Formula; Space group; Theory; Remark; Formation energy [eV per atom]; observed
ScYAg6; R-3m; SevenNet-l3i5 (machine-learned potential); -; -0.20; -
GeZrO4; R-3m; DFT-PBEsol; -; -2.25; -
GaInPAs; R3m; DFT-PBEsol; -; -0.22; -
GeSnC; P3m1; DFT-PBEsol; -; 0.62; -
Nb3Ta3Al2; Pmm2; DFT-PBE; -; -0.15; -
SnSi11; Cm; DFT (r2SCAN); doubtful: it includes the strain energy of another functional's geometry; 0.05; -
SmLa; R-3m; PET-OMat-S (machine-learned potential); -; 0.00; -
CdPb6Se2Te5; R3m; DFT-PBE; -; -0.32; -
ordered AlAs0.5P0.5; P3m1; LDA+SOC; -; -0.53; -
Sc3Mn2OsSi3; Amm2; DFT-PBE; -; -0.66; -
ordered GeS0.5Se0.5; P21/c; PET-OMat-S (machine-learned potential); doubtful: it includes the strain energy of another functional's geometry; -0.24; -
Ga3AlP2As2; Amm2; DFT-PBE; -; -0.42; -
Na4VO4; I-4; DFT-PBE; doubtful: it includes the strain energy of another functional's geometry; -1.84; -
Ga2Ru; P4/mmm; SevenNet-l3i5 (machine-learned potential); -; -0.43; Ga2Ru (Fddd): formation enthalpy -123 kJ/mol, or -0.4249 eV/atom (powder, high-temperature direct synthesis calorimetry)
YNb; Pm-3m; DFT-PBE; -; 0.59; -
Ir4CoAl3; P3m1; DFT-PBE; doubtful: it includes the strain energy of another functional's geometry; -0.39; -
TiSiC2; P63mc; RPBE; doubtful: it includes the strain energy of another functional's geometry; -0.13; -
PZT 50/50 (Pb2ZrTiO6); I4mm; LAK; -; -2.76; -
W3MoS5Se3; Pm; PBE+D3(BJ); -; -0.83; -
MnFe3; P-6m2; DFT-PBE; doubtful: it includes the strain energy of another functional's geometry; 0.09; -
ZnIn2S2Se2; Cmm2; DFT-PBE; -; -0.64; -
BiFeO2S; P4mm; DFT-PBE; not the ground state; -0.89; -
BaSrTi2S6; P4/mmm; DFT (r2SCAN); doubtful: it includes the strain energy of another functional's geometry; -1.82; -
La3Ni4Si4; Immm; DFT-PBE; -; -0.76; -